Computed values

Na2RbP [R3m] / PET-MAD-S 1.6 (machine-learned potential) / enthalpy of formation: -0.37 eV atom⁻¹
Ni5Ir [C2/m], +0.8% uniaxial strain parallel to [001] / r2SCAN meta-GGA / density of states N(E) averaged over approximately EF ± 0.2 eV: 1.149 states/eV per atom / spin polarization ratio near the Fermi energy: -66.25 % / largest atomic spin magnetic moment: 0.860 Bohr magnetons
Nb3PbC [Cmcm] / r2SCAN meta-GGA / cell volume per atom: 17.1 Å³ per atom
palmierite-type V2Sr3O8 / mBJ / calculated minimum direct band gap: 4.605 eV [lab value: optical gap 3.75 eV (powder, diffuse reflectance edge)]
Ta2MnPd9 [I4/mmm], -2.4% uniaxial strain along [100] / r2SCAN meta-GGA (remark: not the ground state) / cell volume per atom: 14.9 Å³ per atom
In6NSb5 [Pmmm] / DFT (PBEsol) / cell volume per atom: 24.3 Å³ per atom
NbS2 [R-3m], ε = -3% along [11-20], all other strain components zero / SCAN+rVV10 / density of states N(E) averaged over approximately EF ± 0.2 eV: 0.543 states/eV per atom / average electron speed at the Fermi level: 4.802 10⁵ m/s
Sn2Si2CGe3 [Cmm2] / vdW-DF-C09 / calculated electronic band gap: 0.00 eV
ordered Sn0.25Ge0.5Si0.25O2 [P-4] / HSE06 hybrid DFT / calculated minimum direct band gap: 5.116 eV / median energy of optical transitions: 11.70 eV
CuSc2Hf [P4/mmm] / HSE06 hybrid DFT (remark: doubtful: it includes the strain energy of another functional's geometry) / enthalpy of formation: -0.07 eV atom⁻¹
Ag2SrTe2 [P-3m1] / HISS / cell volume per atom: 29.6 Å³ per atom
Ni5Gd [P6/mmm] / DFT (PBEsol) / net magnetic moment μ: 1.37 μB per atom [lab value: saturation moment per atom 1.087 μB (polycrystal, 2 K, SQUID magnetometry up to 7 T)]
C3H9BrSn [P2_1/m] / PBE0 / calculated electronic band gap: 6.42 eV
Rb2CsNbO4 [I-42m] / AM05 / cell volume per atom: 25.3 Å³ per atom
Mn6CrHf5 [Immm] / MACE-MPA-0 (machine-learned potential) / cell volume per atom: 15.1 Å³ per atom
C3Cl3BrN2S3 [P2_1/m] / DFT-LDA / conduction-band effective mass: 3.61 m_e
VTe2 [Pa-3] / AM05+SOC (remark: doubtful: the gap is so narrow that the bands may be crossed or inverted) / calculated electronic band gap: 0.14 eV
Cu4EuP3 [P4/mmm] / DFT (PBEsol) / cell volume per atom: 14.4 Å³ per atom [lab value: volume 15.31 Å³/atom (293 K, diffraction)]
TaNiF6 [Fm-3m], at the lattice parameters of PdTaF6 / DFT-LDA / density of states N(E) averaged over approximately EF ± 0.2 eV: 0.653 states/eV per atom / spin polarization ratio near the Fermi energy: -100 % / largest atomic spin magnetic moment: 1.007 Bohr magnetons
CaSb2RuO6 [R3], -3% uniaxial strain along [0001] / DFT (PBEsol) / density of states N(E) averaged over approximately EF ± 0.2 eV: 0.436 states/eV per atom / spin polarization ratio near the Fermi energy: -85.82 % / largest atomic spin magnetic moment: 1.086 Bohr magnetons / energy relative to the unstrained structure: 1.799 meV atom⁻¹ / uniaxial normal stress (compression negative): -1.401 GPa
C5FeS5 [C2/c], under 6 GPa / rVV10 (remark: without LO-TO splitting) / highest-frequency Γ mode without LO–TO splitting: 1383 1/cm
Ga2Rh2Sr [Fddd] / PET-OMat-S (machine-learned potential) / cell volume per atom: 21.0 Å³ per atom
Sn5AuSc [P4/mmm], at the lattice parameters of ScAuIn5 / DFT (PBEsol) (remark: doubtful) / density of states N(E) averaged over approximately EF ± 0.2 eV: 0.684 states/eV per atom
NiWP [P-62m] / r2SCAN meta-GGA / a: 5.790 Å / cell length c: 3.770 Å / volumetric mass density: 12.45 g/cm^3 / mean nearest-neighbour (NN) spacing: 2.288 Å / minimum first-shell coordination distance d_min of W: 2.400 Å / largest W–ligand distance in the first coordination shell: 3.019 Å
Ag2HgSiSe4 [Pmn21] / DFT (PBEsol) / enthalpy of formation: -0.24 eV atom⁻¹
GaBPAs [R3m] / evGW0@r2SCAN / calculated electronic band gap: 1.52 eV
Ni3CoPtFe5 [P4mm], (001) plane strained biaxially by +1.6%, remaining dimensions unchanged / MGGAC / net magnetic moment μ: 1.92 μB per atom
Cu4TaMg [F-43m] / sX-LDA / calculated electronic band gap: 0.00 eV
Mn2ScBa3O9 [P-3m1] / r2SCAN meta-GGA / net magnetic moment μ: 0.00 μB per atom
WV3Si2C6 [P3m1] / DFT (PBEsol) / density of states N(E) averaged over approximately EF ± 0.4 eV: 0.531 states/eV per atom
CaCuFeP2 [I-4m2] / MACE-MPA-0 (machine-learned potential) (remark: not the ground state) / B0: 76 GPa
moganite (SiO2) [C2/c], +3% uniaxial strain along [100] / MGGAC (remark: doubtful) / directional harmonic mean hole mass ⟨1/mh*⟩⁻¹: 3.901 m_e